Task: estimate the Boltzmann equation in r²SCAN result for PtHfO<sub>4</sub> [Imma] (temperature: 300).
Answer: r2SCAN BTE lattice thermal conductivity at room temperature, averaged over x, y and z 22.40 W m⁻¹ K⁻¹, lattice contribution to the thermal conductivity along the least conducting axis at room temperature, calculated by solving the BTE with the r²SCAN functional 15.20 W m⁻¹ K⁻¹, ratio of largest to smallest principal lattice thermal conductivity at room temperature from the phonon Boltzmann equation at the r²SCAN level 2.28, r2SCAN Boltzmann-equation mean phonon linewidth relative to frequency at room temperature 0.90 % and fractional contribution of intermode tunnelling to κ<sub>ph</sub> at room temperature from the phonon Boltzmann equation in r2SCAN 1.18 %

Task: estimate the r2SCAN meta-GGA result for Ag<sub>2</sub>SiO<sub>3</sub> [P2<sub>1</sub>/c].
Answer: mean atomic volume 13 Å³ per atom
In experiments on Ag2SiO3 (P212121), the volume is 13.35 Å³/atom (diffraction).